First-principles data

Task: estimate the r2SCAN result for lithium molybdenum sulfide (LiMoS2) [R-3m].
Answer: cell volume per atom 15.4 Å^3/atom
Experiment gives LiMoS2 (P-1) a volume of 15.02 Å³/atom (diffraction).

Task: estimate the PET-OMat-S (machine-learned potential) result for LiPd2Sn intermetallic [Fm-3m].
Answer: cell volume per atom 16.0 Å^3/atom
When LiPd2Sn (Fm-3m) is measured, the volume is 15.36 Å³/atom (diffraction).

Q: What does PBE give for B4N3P [Cm] ((001) plane strained biaxially by -0.75%)?
A: The cell volume per atom is 7.3 Å^3/atom.

Q: What does MACE-MPA-0 (machine-learned potential) give for Ni6TlAlN2 [P4/mmm] (+0.75% biaxial strain in the (001) plane)?
A: The cell volume per atom is 11.5 Å^3/atom.

Q: What does PBEsol give for Bi-II?
A: The cell volume per atom is 32.3 Å^3/atom.
In the lab, Bi (R-3m) shows a volume of 34.99 Å³/atom (4 K, diffraction).

Task: estimate the PBE+D3(BJ) result for VMoS3Se [P3m1].
Answer: cell volume per atom 17.6 Å^3/atom

Q: What does r2SCAN+rVV10 give for Re2O4Cl5 [P1] ((001) plane strained biaxially by -0.75%)?
A: The cell volume per atom is 21.1 Å^3/atom.
Experiment gives unstrained Re2O4Cl5 (P1) a volume of 22.82 Å³/atom (diffraction).

Task: estimate the PBE result for NaVO2 [C2/m].
Answer: cell volume per atom 10.4 Å^3/atom

Q: What does PBEsol give for delta-NbN?
A: The cell volume per atom is 10.5 Å^3/atom.
When it is measured, the volume is 10.52 Å³/atom (diffraction).

Q: What does PBEsol+D3 give for MgZnCl4 [C2/m] (+1.6% biaxial strain in the (100) plane)?
A: The cell volume per atom is 21.1 Å^3/atom.

Task: estimate the PBE result for tantalum oxide (Ta2O5) [Cmmm] ((001) plane strained biaxially by +1.6%).
Answer: cell volume per atom 14.6 Å^3/atom
Experiment gives unstrained Ta2O5 (Pmmm) a volume of 12.73 Å³/atom (diffraction).

Task: estimate the PBEsol result for HfZr2NbSe8 [R3m] (at 4 GPa).
Answer: cell volume per atom 19.6 Å^3/atom

Task: estimate the rev-vdW-DF2 result for Pt3SSe5 [P3m1] ((0001) plane strained biaxially by +3%).
Answer: cell volume per atom 20.4 Å^3/atom

Task: estimate the PBE result for MoRe intermetallic [R-3m] (16 GPa).
Answer: cell volume per atom 14.7 Å^3/atom

Q: What does MACE-MPA-0 (machine-learned potential) give for CdSnO3 [C2/m]?
A: The cell volume per atom is 13.9 Å^3/atom.

Q: What does LDA give for manganese iron germanide (MnFeGe) [P63/mmc] ((0001) plane strained biaxially by -0.5%)?
A: The cell volume per atom is 11.3 Å^3/atom.

Task: estimate the PBEsol result for Sr2AuSbS4 [Pmmm] (1.5 GPa).
Answer: cell volume per atom 23.1 Å^3/atom

Task: estimate the PW91 result for MgSiN2 [R3m].
Answer: cell volume per atom 11.2 Å^3/atom

Task: estimate the PBEsol result for SiPb [I-4m2].
Answer: cell volume per atom 24.5 Å^3/atom

Task: estimate the PBEsol result for Fe4Ni3 intermetallic [Immm] ((001) plane strained biaxially by -2.4%).
Answer: cell volume per atom 10.5 Å^3/atom

Task: estimate the LAK result for cubic PbHfO3 [Pm-3m].
Answer: cell volume per atom 14.3 Å^3/atom
Measurements on PbHfO3 (Pbam) find a volume of 14.12 Å³/atom (diffraction).

Q: What does PET-OMAD-S (machine-learned potential) give for calcium copper oxide (CaCuO2) [Cmcm]?
A: The cell volume per atom is 12.3 Å^3/atom.

Q: What does PBE give for rock-salt ZrN [Fm-3m] (uniaxially strained by +1% along [111])?
A: The cell volume per atom is 12.3 Å^3/atom.
As measured, unstrained ZrN (Fm-3m) has a volume of 11.99 Å³/atom (diffraction).

Q: What does PET-OMat-S (machine-learned potential) give for tin carbide (SnC7) [Cm]?
A: The cell volume per atom is 10.7 Å^3/atom.